{"formula": "NaCo5O3F5", "sg": "#8", "xc": "PBE", "remark": "not the ground state", "largest on-site spin moment [μ_B]": 2.479}
{"formula": "scandium chromite (ScCrO3)", "sg": "#161", "xc": "LDA", "largest on-site spin moment [μ_B]": 2.966, "experimental value": "ScCrO3 (Pnma): ordered moment = 2.7 μB (for Cr, at 1.5 K, by neutron diffraction, on a powder)"}
{"formula": "Sb2SeTe2", "case": "neutral Sb monovacancy (VSb) in a sheet, 35-atom cell", "xc": "PBEsol", "largest on-site spin moment [μ_B]": 0.055}
{"formula": "LiCrS2", "sg": "C2/m", "xc": "PBEsol", "largest on-site spin moment [μ_B]": 2.656, "experimental value": "LiCrS2 (P-3m1): ordered moment = 2.26 μB (for Cr, powder neutron diffraction)"}
{"formula": "β-H2NiO2", "case": "two-dimensional crystal, 1 layer", "xc": "HSE06", "largest on-site spin moment [μ_B]": 1.726}
{"formula": "ordered AlP0.75As0.25", "sg": "#160", "case": "neutral As monovacancy (VAs), 32-atom cell", "xc": "r²SCAN", "largest on-site spin moment [μ_B]": 0.063}
{"formula": "zircon-type gadolinium orthovanadate(110) surface", "case": "5.1 Å film", "xc": "PBE", "largest on-site spin moment [μ_B]": 6.768}
{"formula": "hexagonal gadolinium sesquioxide", "xc": "r²SCAN", "largest on-site spin moment [μ_B]": 6.829}